Calculated properties

formula	symmetry	method	V/N [Å3/atom]	experiment
Sr₂HfGeO₆	I4/m	DFT-r2SCAN	12.3	-
InGa₁₂AlN₁₄	Pmm2	DFT-r2SCAN	11.6	-
Co₂V₂O₇	P2₁/c	r²SCAN+U	11.7	volume 11.71 Å³/atom (diffraction)
LiAl₃O₄(OH)₂	R3m	DFT-r2SCAN	7.8	-